{"compound": "ScSbSTe2", "system": "sheet", "method": "GGA-PBE", "remark": "doubtful", "IP [eV]": 4.46}
{"compound": "ordered ZnS0.8Te0.2", "space_group": "I-4m2", "method": "GGA-PBEsol", "cell volume per atom [Å³ per atom]": 20.8}
{"compound": "Ti2Mo2CN3", "space_group": "Imm2", "system": "(100) face, 5.7 Å thin film", "method": "LDA", "mean density of states in a window of roughly ±0.2 eV centred on EF [states/eV per atom]": 0.388}
{"compound": "SrCaTiSnO6", "space_group": "Pmmm", "method": "rigid-ion Morse (force field)", "highest Gamma-point phonon wavenumber of the calculated cell [cm-1]": 824.3}
{"compound": "ordered Hg0.5Zn0.5S", "space_group": "P3m1", "system": "(11-20) face, 7.9 Å thin film", "method": "GGA-PBE", "computed direct band gap [eV]": 1.597}
{"compound": "ordered Ga0.8Al0.2As", "space_group": "I-4", "method": "GGA-PBE", "computed largest spacing between adjacent energy levels near the Fermi level [eV]": 0.707, "computed energy of the lowest unoccupied state relative to the highest occupied state [eV]": 0.707, "experimental value": "Ga0.8Al0.2As (alloy, F-43m): band gap = 1.7 eV (film, host layers of quantum well solar cell)"}
{"compound": "PbTe", "system": "thin (001)-oriented layer, approximately 10 Å thick, with Cd on the outermost Pb sites", "method": "GGA-PBEsol", "remark": "doubtful", "mean density of states in a window of roughly ±0.2 eV centred on EF [states/eV per atom]": 0.444}
{"compound": "ordered W0.5Mo0.5Se2", "space_group": "P-6m2", "method": "HSE06", "computed largest spacing between adjacent energy levels near the Fermi level [eV]": 1.420, "computed energy of the lowest unoccupied state relative to the highest occupied state [eV]": 1.420, "experimental value": "W0.5Mo0.5Se2 (monolayer, P63/mmc): optical gap = 1.65 eV (monolayer, 12 K, photoluminescence)"}
{"compound": "Bi2InSbS2Te4", "space_group": "Pm", "system": "sheet, 1 layer", "method": "PBE+D3(BJ)", "remark": "doubtful", "IP [eV]": 5.16}
{"compound": "HfO2", "space_group": "Pca21", "method": "r²SCAN", "cell parameter a [Å]": 5.223, "lattice parameter b [Å]": 5.009, "unit cell dimension c [Å]": 5.037}
{"compound": "rutile GeO2", "space_group": "P42/mnm", "system": "Fe dopant on a Ge site (FeGe), 1/8 substitution", "method": "HSEsol", "computed largest spacing between adjacent energy levels near the Fermi level [eV]": 1.798, "computed energy of the lowest unoccupied state relative to the highest occupied state [eV]": 1.798, "total spin magnetic moment of the cell [Bohr magnetons]": 2, "largest single-site spin moment (m_max) [Bohr magnetons]": 1.890, "experimental value": "undoped GeO2 (rutile, P42/mnm): band gap = 4.68 eV (10 K, optical absorption)"}
{"compound": "LaPd2Ge2", "space_group": "I4/mmm", "system": "(100) face, 4.3 Å thin film", "method": "GGA-PBEsol", "E_surf [J m-2]": 1.29}
{"compound": "ScIn3Si4O14", "space_group": "C2", "method": "GGA-PBEsol", "computed energy band gap [eV]": 3.18}
{"compound": "alpha-PbO2-type SnO2", "space_group": "Pbcn", "system": "(100) face, 7.2 Å thin film", "method": "GGA-PBE", "CBM depth below vacuum [eV]": 6.69, "experimental value": "SnO2 (P42/mnm): electron affinity = 4.8 eV"}
{"compound": "W2MoSi6", "space_group": "C222", "system": "(001) surface, 13.2 Å film", "method": "PET-OMAD-S+D3(BJ) (machine-learned potential)", "E_surf [J m-2]": 2.81}
{"compound": "ZrTaN2", "space_group": "P-6m2", "method": "GGA-PBEsol", "cell parameter a [Å]": 3.037, "unit cell dimension c [Å]": 5.533}